Computed values

- MgHg4Se2Te3 (R3m): GAM lowest zone-center optical phonon frequency (negative if imaginary) 15.88 cm⁻¹
- W2IrCu (Cmmm): HSE06 computed VBM–CBM gap 0.00 eV
- strontium magnesium silicide (SrMgSi) (Pnma): r²SCAN formation energy per atom -0.47 eV atom⁻¹
- In2GaAs2Sb (P3m1), -1.6% uniaxial strain along [0001]: r²SCAN average transverse strain 0.394 %
- Nb<sub>2</sub>Ta<sub>2</sub>CN<sub>3</sub> (Pm): r2SCAN+D3(BJ)-ATM computed VBM–CBM gap 0.00 eV
- magnesium tin chloride (MgSnCl<sub>6</sub>) (R-3): HSE06 lowest zone-center optical phonon frequency (negative if imaginary) 92.68 cm⁻¹
- h-BN (P63/mmc), +3.6% uniaxial strain along [1-100]: r2SCAN+rVV10 ΔE vs. the undeformed cell 29.71 meV atom⁻¹, axial stress under uniaxial loading (tensile positive) 29.99 GPa
- intermetallic PdNiAuSn (I-4m2): PBEsol (remark: doubtful) room-temperature resistivity 14.5 μΩ-cm
- LiZnSO4F (C2/c): r2SCAN+D3(BJ)-ATM harmonic average of the effective mass of holes over crystal directions 2.152 m_0
- TiGeO<sub>4</sub> (I-4m2), biaxially strained by +2.4% in the (001) plane: GW (G0W0 from PBE) computed VBM–CBM gap 4.16 eV
- intermetallic Pt<sub>2</sub>AgAu<sub>5</sub> (I4/mmm): LAK (remark: doubtful: it includes the strain energy of another functional's geometry) ΔH<sub>mix</sub> relative to PtAg<sub>3</sub> (Pm-3m) and PtAu<sub>3</sub> (Pm-3m) -24.74 meV atom⁻¹
- cesium silver zinc selenide (CsAgZnSe<sub>2</sub>) (I-4m2): PET-MAD-S 1.6 (machine-learned potential) volume per atom 27.2 Å3/atom
- intermetallic Co<sub>3</sub>Al (Pm-3m): PBEsol+SOC density of states within about 0.4 eV of the Fermi energy 1.499 states/eV per atom, maximum local spin moment 1.320 μ_B, magnitude of the largest atomic orbital magnetic moment 0.105 μ_B
- marcasite-type ruthenium dinitride, uniaxial [001] strain of +4.5%: PET-OMAD-S (machine-learned potential) ΔE vs. the undeformed cell 14.71 meV atom⁻¹, axial stress under uniaxial loading (tensile positive) 11.45 GPa
- SrPtCuZn (R3m): AM05 (remark: doubtful: it includes the strain energy of another functional's geometry) formation energy per atom -0.42 eV atom⁻¹
- germanium disulfide (GeS<sub>2</sub>) (P2<sub>1</sub>/c): PBE0 computed VBM–CBM gap 4.14 eV [lab value: GeS2 (amorphous): optical gap = 3.15 eV]
- D022 VNi<sub>3</sub>, biaxially strained by -1.5% in the (001) plane: MEAM (force field) volume per atom 11.8 Å3/atom [lab value: unstrained VNi3 (I4/mmm): volume = 11.14 Å³/atom (diffraction)]
- copper(I) tetracyanoborate (CuBC<sub>4</sub>N<sub>4</sub>) (P-43m), under uniaxial strain of -4.5% in the [001] direction, other dimensions fixed: EV93 computed VBM–CBM gap 3.30 eV
- BaRhSiO<sub>6</sub> (P312): LDA computed VBM–CBM gap 0.00 eV
- CaH<sub>4</sub>O<sub>2</sub>Br<sub>2</sub> (C2/m): PBEsol (remark: without LO-TO splitting) highest-frequency Γ mode without LO–TO splitting 3416 cm⁻¹
- cesium rubidium potassium chloride (CsRbK<sub>2</sub>Cl<sub>4</sub>) (P2/m): PBEsol (remark: doubtful) harmonic average of the effective mass of holes over crystal directions 1.752 m_0
- rubidium silver iodide (Rb<sub>3</sub>Ag<sub>2</sub>I<sub>5</sub>) (Immm): r²SCAN formation energy per atom -1.26 eV atom⁻¹
- intermetallic Ta<sub>2</sub>Ru (P4/mmm): LDA volume per atom 15.8 Å3/atom
- barium gold thallium oxide (Ba<sub>2</sub>AuTlO<sub>4</sub>) (P4/mmm): r²SCAN calculated density 7.792 g/cm^3, ⟨d<sub>NN</sub>⟩ 2.269 angstrom, a 4.241 angstrom, c-axis lattice parameter 8.767 angstrom, Tl-site bond length averaged over the 6 nearest neighbours 2.207 angstrom